With r2SCAN, we obtain for R-Nb₂O₅ an average volume per atom of 14.0 Å³/atom. As measured, Nb2O5 (C2/m) has a volume of 14.64 Å³/atom (diffraction).
With r2SCAN+D4, we obtain for Ga2 Pt1 Te7 V2 (space group P6₃/mmc) an average volume per atom of 27.6 Å³/atom.
With r2SCAN, we obtain for Mn2FeH5 (space group P4/nmm) an average volume per atom of 7.3 Å³/atom.
With r2SCAN+U, we obtain for Ba6Fe4Ga2Si3O21 (space group P2) an average volume per atom of 15.8 Å³/atom.
With r2SCAN+U, we obtain for O2 W1 (space group Fm3̄m) an average volume per atom of 10.1 Å³/atom. In experiments on O2 W1 (P21/c), the volume is 11.09 Å³/atom (diffraction).
With HSE06, we obtain for O2 Ti1 (space group Pbcn) an average volume per atom of 10.3 Å³/atom. In the lab, O2 Ti1 (P42/mnm) shows a volume of 10.41 Å³/atom (diffraction).
With r2SCAN+rVV10, we obtain for Li2Cd5SiTe8 (space group I-4m2) an average volume per atom of 32.6 Å³/atom.
Calculations on Na2Cu2SeS (space group P-6m2) with r2SCAN+rVV10 yield an average volume per atom of 18.4 Å³/atom.